Calculated properties

* SrCaNH (space group Imma): DFT (PBEsol) bulk modulus 53 GPa
* SrSnF6 (space group Fm-3m), (001) slab, t_film = 13.1 Å: DFT (PBEsol) electron affinity (EA) 3.84 eV
* Fe4NiGa2 (space group R-3m), neutral Ni_Fe (next to 7 Fe, 4 Ga and 3 Ni), 28-atom simulation cell, with respect to the elemental phases: DFT (PBEsol) defect formation enthalpy ΔHf -0.02 eV
* Pd7In (space group I4/mmm): DFT (PBEsol) lowest optical phonon frequency at Γ (imaginary shown as negative) 100.4 1/cm
* Y2PtAl (space group P4/mmm), (110) slab, t_film = 12.5 Å: hybrid DFT (HSE06) work function Φ 3.56 eV
* LiFeSn2O6 (space group C2/c): DFT (r2SCAN) (remark: not the ground state) volume per atom 12.1 A^3/atom
* Sr2ZnGeN (space group P-1): DFT (r2SCAN) unit-cell parameter a 3.804 Å, lattice parameter b 7.164 Å, c-axis lattice parameter 9.031 Å
* Cd5B3O9F (space group Cm), neutral Cd vacancy (next to 2 F and 4 O), 36-atom cell, from the pure elements: r²SCAN+D4 (remark: doubtful: it includes the strain energy of another functional's geometry) defect formation enthalpy ΔHf 5.67 eV
* Sr3TiAl2O9 (space group P-3m1), neutral Va_Al, supercell of 45 atoms: DFT (r2SCAN) average displacement of first-nearest-neighbor atoms away from the defect site 0.165 Å, largest atomic shift in the host crystal 0.200 Å
* Ti2InN (space group P63/mmc), H_N, 1-in-8 replacement: SG4 N(E) within ~0.4 eV of EF 0.579 states/eV per atom
* CoNi2 (space group C2/c): MACE-MPA-0 (machine-learned potential) volume per atom 11.0 A^3/atom
* AuInTe2 (space group Pccm), sheet, 4 layers: HISS calculated minimum direct band gap 2.184 eV
* La5As3PSb (space group Cm): MACE-MPA-0 (machine-learned potential) bulk modulus 60 GPa
* CaWO4 (space group I41/amd), (100) surface, 3.7 Å film: hybrid DFT (HSE06) electron affinity (EA) 2.36 eV
* Ga5NPAs3 (space group Cm), neutral H interstitial, 30-atom cell, from the pure elements: PET-OMat-S (machine-learned potential) defect formation enthalpy ΔHf -0.60 eV
* BaAuSbTe3 (space group P21/m), (010) surface, 6.7 Å film: vdW-DF2 (remark: doubtful: it includes the strain energy of another functional's geometry) E_surf 0.33 J/m²
* BaCa2Au2 (space group I4/mmm), (100) slab, t_film = 7.2 Å: hybrid DFT (HSE06) calculated electronic band gap 0.00 eV
* NbFeNiGa (space group I-4m2): DFT (PBEsol) ΘD (elastic) 410.9 K
* CoCu (space group P3m1): vdW-DF-cx N(E) within ~0.4 eV of EF 0.757 states/eV per atom, spin polarization near the Fermi level -52.06 %, largest local magnetic moment (spin contribution) 1.623 μB
* Ga8Te4SeS3 (space group Pm), Bi_Te (site 4 of 4), 1-in-8 replacement: rVV10 (remark: doubtful) substitution energy 1.19 eV
* MgZrPd (space group P31m): mBEEF N(E) within ~0.4 eV of EF 0.809 states/eV per atom
* beta-Co: MACE-MPA-0 (machine-learned potential) volume per atom 10.9 A^3/atom [measured: volume = 11.13 Å³/atom (diffraction)]
* DyAgSn (space group P63mc): hybrid DFT (HSE06) spin polarization near the Fermi level -85.65 %, largest local magnetic moment (spin contribution) 4.607 μB
* A15 Ti3Ir, Al_Ti, 1-in-24 replacement: DFT (r2SCAN) N(E) within ~0.4 eV of EF 1.176 states/eV per atom
* FeCoNi3 (space group I4mm), (110) slab, t_film = 5.2 Å: DFT (r2SCAN) magnetic moment per atom 1.47 μ_B/atom
* MgSbSe2I (space group C2/m), (010) surface, 4.0 Å film: DFT (r2SCAN) E_vac − E_VBM 6.24 eV
* CaMgZn2Al (space group I-4m2), neutral Mg_i, 25-atom simulation cell, with respect to the elemental phases: hybrid DFT (HSE06) (remark: doubtful: it includes the strain energy of another functional's geometry) defect formation enthalpy ΔHf 1.99 eV
* Nb2RuPd5 (space group Pbam), neutral Pd vacancy (site 2 of 3), 32-atom cell, from the pure elements: DFT (PBEsol) defect formation enthalpy ΔHf 2.34 eV
* GeO, S_O in a sheet, 1-in-16 replacement: HISS calculated widest DOS gap near the Fermi level EF 3.855 eV, calculated E_gap (HOMO-LUMO) 3.855 eV
* In8P7As (space group Pmmm), Ru_In (site 1 of 4), 1-in-16 replacement: hybrid DFT (HSE06) substitution energy -0.25 eV
* ScRhIn5 (space group P4/mmm), neutral In_Sc, 28-atom simulation cell, with respect to the elemental phases: PET-OMAD-S (machine-learned potential) defect formation enthalpy ΔHf 2.42 eV
* NiCu (space group I41/amd): PET-OMat-S (machine-learned potential) volume per atom 11.2 A^3/atom